First-principles data

* Fe$_{23}$O$_{33}$ (space group #12): r2SCAN+U highest magnetic moment on any atom 3.96 Bohr magnetons, magnetization 0.00 T, min(E$_{non}$-FM) − E$_{FM}$ -230 meV per magnetic atom
* Pt$_3$C (space group #2): r2SCAN meta-GGA highest magnetic moment on any atom 0.22 Bohr magnetons, magnetization 0.10 T, Fermi-level spin polarization magnitude 9 %
* BiScIrO$_6$ (space group #146): HSE06 hybrid DFT highest magnetic moment on any atom 1.14 Bohr magnetons, magnetization 0.00 T, min(E$_{non}$-FM) − E$_{FM}$ -53 meV per magnetic atom
* Mn$_4$Ni$_3$Cu$_8$Au (space group #123): r2SCAN meta-GGA highest magnetic moment on any atom 3.80 Bohr magnetons, magnetization 0.00 T, Fermi-level spin polarization magnitude 0.00 %, min(E$_{non}$-FM) − E$_{FM}$ -54 meV per magnetic atom
* V$_2$HF$_3$ (space group #38): r2SCAN meta-GGA highest magnetic moment on any atom 1.95 Bohr magnetons, magnetization 0.00 T, min(E$_{non}$-FM) − E$_{FM}$ -92 meV per magnetic atom
* Cr7Ge (space group C2/m): r2SCAN meta-GGA highest magnetic moment on any atom 2.76 Bohr magnetons
* FeSnAs (space group #164): r2SCAN+rVV10 highest magnetic moment on any atom 2.82 Bohr magnetons, Fermi-level spin polarization magnitude 19 %
* Y$_4$Co$_3$Ni (space group #9): r2SCAN meta-GGA (remark: the magnetic order is undecided) highest magnetic moment on any atom 1.46 Bohr magnetons, magnetization 0.06 T, Fermi-level spin polarization magnitude 7 %, min(E$_{non}$-FM) − E$_{FM}$ -38 meV per magnetic atom
* Ti5Co2ZnC5 (space group P4/mmm): DFT (PBEsol) (remark: the magnetic order is undecided) highest magnetic moment on any atom 0.93 Bohr magnetons, magnetization 0.17 T, Fermi-level spin polarization magnitude 46 %, min(E$_{non}$-FM) − E$_{FM}$ 0.0 meV per magnetic atom
* In$_2$MoO$_5$ (space group #63): r2SCAN+U highest magnetic moment on any atom 1.07 Bohr magnetons, magnetization 0.00 T, min(E$_{non}$-FM) − E$_{FM}$ -14 meV per magnetic atom
* YNiNbO$_5$ (space group #2): r2SCAN+U highest magnetic moment on any atom 1.65 Bohr magnetons, magnetization 0.00 T, min(E$_{non}$-FM) − E$_{FM}$ -59 meV per magnetic atom
* RhSF (space group #10): r2SCAN meta-GGA highest magnetic moment on any atom 1.08 Bohr magnetons, magnetization 0.00 T, Fermi-level spin polarization magnitude 0.00 %, min(E$_{non}$-FM) − E$_{FM}$ -18.6 meV per magnetic atom
* La$_2$FeTe$_4$ (space group #139): r2SCAN+rVV10 highest magnetic moment on any atom 3.07 Bohr magnetons, Fermi-level spin polarization magnitude 11 %
* Al$_2$TiS$_4$ (space group #5): r2SCAN+rVV10 highest magnetic moment on any atom 0.89 Bohr magnetons, magnetization 0.00 T, Fermi-level spin polarization magnitude 0.00 %
* Zr$_3$B$_4$ (space group #71): r2SCAN meta-GGA (remark: the magnetic order is undecided) highest magnetic moment on any atom 0.04 Bohr magnetons, magnetization 0.03 T, Fermi-level spin polarization magnitude 29 %, min(E$_{non}$-FM) − E$_{FM}$ 0.5 meV per magnetic atom
* TiFe2 (space group I4/mmm): r2SCAN meta-GGA highest magnetic moment on any atom 2.56 Bohr magnetons, magnetization 1.05 T, Fermi-level spin polarization magnitude 36 % [experimental value: TiFe2 (P63/mmc): ordered moment = 1.4 μB (for Fe, the largest, on the 6h site, at 4 K)]